r2SCAN meta-GGA gives Na3AsOS3 (space group Cmc21) a cell volume per atom of 21.2 Å³/atom. r2SCAN meta-GGA gives La$_{2}$AuGe$_{3}$ (space group Fmmm, no. 69) a cell volume per atom of 23.8 Å³/atom. r2SCAN meta-GGA gives Ta$_{3}$Mn$_{8}$Si (space group P3m1, no. 156) a cell volume per atom of 13.5 Å³/atom. r²SCAN+rVV10 predicts that CsTbZnTeSe$_{2}$ (space group Cmcm, no. 63) has a cell volume per atom of 32.9 Å³/atom. r²SCAN+rVV10 gives FeThI (space group P$\bar{3}$m1, no. 164) a cell volume per atom of 29.0 Å³/atom. r2SCAN meta-GGA predicts that RaCa(BO$_{3}$)F (space group Cm, no. 8) has a cell volume per atom of 15.2 Å³/atom. r2SCAN meta-GGA predicts that Sc$_{2}$NiSi (space group P2$_{1}$/m, no. 11) has a cell volume per atom of 17.5 Å³/atom. r2SCAN meta-GGA predicts that SrLaNi4Si2 (space group P-6m2) has a cell volume per atom of 17.9 Å³/atom. r2SCAN meta-GGA gives K3LiPu2O6 (space group C2/m) a cell volume per atom of 15.9 Å³/atom. r2SCAN meta-GGA gives Ba$_{2}$Pd$_{2}$Sn (space group Fdd2, no. 43) a cell volume per atom of 28.5 Å³/atom. r²SCAN+rVV10 predicts that Ca$_{2}$InBiSb (space group P2$_{1}$/m, no. 11) has a cell volume per atom of 30.6 Å³/atom. r2SCAN meta-GGA gives LiVO2(TeO3) (space group P212121) a cell volume per atom of 12.8 Å³/atom. r2SCAN meta-GGA predicts that Hg7CdH12 (space group P-1) has a cell volume per atom of 17.7 Å³/atom. r²SCAN+rVV10 predicts that Cs2Nd2PaS6 (space group C2/m) has a cell volume per atom of 33.0 Å³/atom. r2SCAN meta-GGA gives Bi$_{4}$O$_{5}$I$_{2}$ (space group P2$_{1}$, no. 4) a cell volume per atom of 22.1 Å³/atom. As measured, Bi4O5I2 (P21) has a volume of 21.48 Å³/atom (diffraction). r2SCAN meta-GGA predicts that MgPdAs (space group F-43m) has a cell volume per atom of 18.3 Å³/atom. r2SCAN meta-GGA predicts that HfPS (space group Immm, no. 71) has a cell volume per atom of 17.7 Å³/atom. r2SCAN meta-GGA predicts that Mg7Zn2 (space group P-3m1) has a cell volume per atom of 20.2 Å³/atom. r²SCAN+rVV10 gives Ag$_{2}$Br$_{3}$ (space group C2/m, no. 12) a cell volume per atom of 26.0 Å³/atom. r2SCAN meta-GGA predicts that AgCu$_{2}$MgO$_{2}$(SeO$_{4}$)$_{2}$ (space group P1, no. 1) has a cell volume per atom of 13.3 Å³/atom. r2SCAN meta-GGA predicts that YRh$_{2}$Sn (space group P4/mmm, no. 123) has a cell volume per atom of 18.1 Å³/atom. r2SCAN meta-GGA predicts that Sc$_{3}$AuAl$_{3}$Ge$_{2}$ (space group P$\bar{6}$2m, no. 189) has a cell volume per atom of 17.9 Å³/atom. r2SCAN meta-GGA predicts that Sc2Fe3Ga (space group R-3m) has a cell volume per atom of 15.2 Å³/atom. r²SCAN+rVV10 gives Pb3TeSe2 (space group C2/c) a cell volume per atom of 30.7 Å³/atom.